Calculated properties

With AM05, we obtain for Au2S in Pn-3m, #224 (1.5 GPa) a volume of 23.6 Å³/atom. Measurements on Au2S (Pn-3m) at ambient pressure find a volume of 21.09 Å³/atom (diffraction).
Calculations on Pb3Si5 in Pmm2, #25 with r²SCAN yield a volume of 26.9 Å³/atom.
With GGA-PBEsol, we obtain for AlAsGaP in R3m, #160 (+1% (11-20) biaxial strain) a volume of 21.8 Å³/atom.
Calculations on ordered AlP0.75As0.25 in Amm2, #38 with PBEsol+D3(BJ) yield a volume of 20.6 Å³/atom.